DFT results

Task: estimate the rSCAN result for rutile TaO2 (P42/mnm) (at 9 GPa).
Answer: volume 11.4 A^3/atom
Measurements on TaO2 (I41/a) at ambient pressure find a volume of 11.31 Å³/atom (diffraction).

Task: estimate the PBE+D3(BJ) result for Nb2S2SeTe (P3m1).
Answer: near-Fermi-level density of states (DOS, window half-width ≈ 0.2 eV) 1.043 states/eV per atom

Task: estimate the GGA-PBE result for LiCaCu4 (Cmmm) ((100) in-plane biaxial strain of +0.5%).
Answer: volume 16.3 A^3/atom

Task: estimate the SevenNet-l3i5 (machine-learned potential) result for Pb2GaNbO6 (P4/mmm).
Answer: B_0 154 GPa

Q: What does PET-MAD-S 1.6 (machine-learned potential) give for Sn4S7Se (R3m)?
A: The elastic stiffness c44 is 25.16 GPa, the Poisson's ratio (Hill) is 0.249, the polycrystalline longitudinal sound velocity is 4.296 km/s, the shear sound speed (polycrystalline) is 2.485 km/s and the elastic-constant Debye temperature T_D is 284.6 K.

Task: estimate the GGA-PBEsol result for Sr2CuWO6 (strontium copper tungstate) (Fm-3m).
Answer: magnetization M 0.10 Bohr magnetons per atom

Task: estimate the r²SCAN result for fcc cadmium.
Answer: near-Fermi-level density of states (DOS, window half-width ≈ 0.2 eV) 0.344 states/eV per atom

Task: estimate the GGA-PBE result for Ag2CuSn (P21/m) ((001) in-plane biaxial strain of -2.4%).
Answer: longest Sn–neighbour distance in the first coordination sphere 3.485 angstrom and strain perpendicular to the (001) plane 4.278 %

Task: estimate the GW (G₀W₀@PBE) result for rocksalt cesium fluoride (Fm-3m) ((001) in-plane biaxial strain of +2%).
Answer: computed bandgap energy 8.15 eV
In the lab, unstrained CsF (Fm-3m) shows a band gap of 9.9 eV.

Q: What does GGA-PBEsol give for W3MoCrN5 (P3m1) (remark: doubtful)?
A: The largest single-site spin moment (m_max) is 0.552 Bohr magnetons.

Q: What does revPBE give for tetrataenite (NiFe) ([001] axis strained uniaxially by +0.75%)?
A: The magnetization M is 1.64 Bohr magnetons per atom.
When unstrained Fe0.5Ni0.5 (alloy, Fm-3m) is measured, the saturation moment per atom is 1.65 μB (magnetisation).

Task: estimate the GGA-PBE result for Mn6FeNi7 (P4/mmm) ((001) in-plane biaxial strain of -1.5%).
Answer: volume 12.3 A^3/atom